First-principles data

GeSiC2 [Pmc21] by r2SCAN => volume 11 Å³ per atom
Ba1 C1 Ca1 N2 O3 Si1 [Cc, no. 9] by r2SCAN => volume 16 Å³ per atom
Ge1 O2 Sc2 Si1 [P-4m2, no. 115] by r2SCAN => volume 15 Å³ per atom
Bi4 S1 [R-3m, no. 166] by r2SCAN => volume 30 Å³ per atom
Ni1 Si2 V5 [P-4m2, no. 115] by r2SCAN => volume 12 Å³ per atom
Zn2InAsSe2 [Imm2] by r2SCAN+rVV10 => volume 24 Å³ per atom
Be1 Ca1 Ge1 [P4/nmm, no. 129] by r2SCAN => volume 19 Å³ per atom
WO2 [Fm-3m] by HSE06 => volume 10 Å³ per atom [measured: WO2 (P21/c): volume = 11.09 Å³/atom (diffraction)]
As4 In3 Li1 Mg1 [P-4m2, no. 115] by r2SCAN+rVV10 => volume 25 Å³ per atom
Cr1 V1 [Fd-3m, no. 227] by r2SCAN => volume 12 Å³ per atom
IrPSe [P213] by r2SCAN+rVV10 => volume 16 Å³ per atom
MgP8N14 [Cmcm] by HSE06 => volume 11 Å³ per atom
Rb3Cu5Se5 [C2221] by r2SCAN+rVV10 => volume 29 Å³ per atom
Mg1 O8 Th1 V2 [P21, no. 4] by r2SCAN+U => volume 13 Å³ per atom
In1 Se4 Sn2 [R-3m, no. 166] by optB86b-vdW => volume 26 Å³ per atom
Ag1 Ba2 Li3 Te4 [Pmc21, no. 26] by r2SCAN => volume 30 Å³ per atom